Simulation summary

| Compound | Space group | Case | Functional | Drude plasma frequency [eV] | measured |
|---|---|---|---|---|---|
| Au2Al7N7 | P3m1 | - | r2SCAN, from the optical spectrum | 2.33 | - |
| trigonal Ta5Se8 | P-3m1, trigonal | - | r2SCAN, from the optical spectrum | 2.58 | - |
| orthorhombic VRu2Rh8Ir | Pmm2, orthorhombic | - | r2SCAN, from the optical spectrum | 4.50 | - |
| tetragonal La2C2N | I41/amd, tetragonal | - | r2SCAN, from the optical spectrum | 3.68 | - |
| trigonal HgSiN | P-3m1, trigonal | wavelength: 633, thickness: 10 | r2SCAN+rVV10, from the optical spectrum | 4.66 | - |
| tetragonal Ba2Pb5Te2 | P4/nmm, tetragonal | - | r2SCAN, from the optical spectrum | 3.60 | - |
| orthorhombic K2Cu3Se3 | Cmcm, orthorhombic | - | r2SCAN+rVV10, from the optical spectrum | 2.69 | - |
| rock-salt hafnium mononitride | Fm-3m, cubic | - | r2SCAN, from the optical spectrum | 9.33 | HfN (Fm-3m): plasma energy 8.09 eV (film, 295 K, Drude-Lorentz fit to published optical spectra) |